| compound | space group | case | functional | remark | calculated Eg [eV] | observed |
|---|---|---|---|---|---|---|
| CaGeC | P4/nmm | - | SOGGA | - | 0.00 | - |
| Sn3InN | Pm-3m | - | HSE06 | - | 0.00 | - |
| MgZn2In2O6 | R3m | +1% (11-20) biaxial strain | r²SCAN | - | 1.50 | - |
| TiSiSb | P4/nmm | - | SCAN | - | 0.00 | - |
| In3AlO6 | R3 | - | HSE12s+SOC | - | 3.94 | - |
| copper metasilicate (CuSiO3) | Pmma | [010] axis strained uniaxially by +1.5% | rMS-RPBEl | not the ground state | 1.17 | unstrained CuSiO3 (dehydrated dioptase, R-3): band gap = 3.52 eV (powder, 300 K, UV-VIS reflectance) |
| BePbN2 | I-42d | using the BeGeN2 cell parameters | r²SCAN | - | 0.79 | - |
| CuInGeS4 | I-4 | - | PBEsol | - | 1.17 | - |
| zirconium silicon selenide (ZrSiSe) | P4/nmm | - | r²SCAN | - | 0.00 | - |
| Ca2ScBiO6 | R-3 | - | DD-RSH-CAM | - | 4.98 | - |
| Ba3MgO4 | Cmmm | - | HSE06 | - | 3.16 | - |
| 2H-gallium(III) arsenide | - | +3% (11-20) biaxial strain | TPSSh | - | 0.55 | unstrained GaAs (phase not stated): band gap = 1.42 eV (298 K, direct, intrinsic) |